First-principles data

Q: What does GW (G₀W₀@PBE) give for ScCu₂AlO₄ (P3̄m1, trigonal)?
A: The theoretical E_gap is 3.00 eV.

Task: estimate the revTPSS result for FeCo₂Ni (P4/mmm, tetragonal) (+0.5% biaxial strain parallel to (100)).
Answer: magnetic moment per atom 1.64 μ_B/atom

Q: What does PET-OMat-S (machine-learned potential) give for Sn₂CGe (Cm, monoclinic)?
A: The atomic volume is 22.5 Å³/atom.

Q: What does HSE06@PBE give for trigonal Te (P3₁21, trigonal)?
A: The theoretical Eg^dir is 0.583 eV.
In experiments on Te (P3121), the band gap is 0.33 eV (hexagonal).

Q: What does GGA-PBE give for MgO (P4₂/mnm, tetragonal) (+2% [001] uniaxial strain)?
A: The atomic volume is 12.8 Å³/atom.
As measured, unstrained MgO (Fm-3m) has a volume of 9.34 Å³/atom (diffraction).

Task: estimate the GGA-PBE result for Pb₄As (I4/mmm, tetragonal) (+4.5% [100]/[001] shear strain).
Answer: average nearest-neighbor distance 3.236 Å, min. Pb–1NN distance 3.114 Å and maximum first-shell bond length around lead 3.801 Å

Task: estimate the PBE+U result for KNaMn₂O₃ (P2₁2₁2₁, orthorhombic).
Answer: unit cell dimension a 6.589 Å, cell length b 6.602 Å and lattice parameter c 9.928 Å

Q: What does optB88-vdW give for ordered Si₀.₅Sn₀.₅ (P6₃mc, hexagonal) (remark: doubtful: it includes the strain energy of another functional's geometry)?
A: The enthalpy of formation is 0.17 eV/atom.